We ran DFT (LDA) on Mg3GeO4 [Cmmm] and found that its calculated bandgap energy is 1.8 eV. We ran HSE06@PBE on WPb2O5 [C2/m] and found that its calculated bandgap energy is 4.0 eV. Experimentally, WPb2O5 (C2/m) has an optical gap of 3.9 eV (at an unstated temperature, by ultraviolet and visible reflectance, on a powder). When scandium orthotantalate (ScTaO4) [P-4m2] (in the unit cell of YTaO4) is calculated with DFT-PBEsol, the calculated bandgap energy is 2.5 eV. When SnAl6ZnN8 [Pm] (-3% [010] uniaxial strain) is calculated with HSE06@PBE, the calculated bandgap energy is 3.5 eV.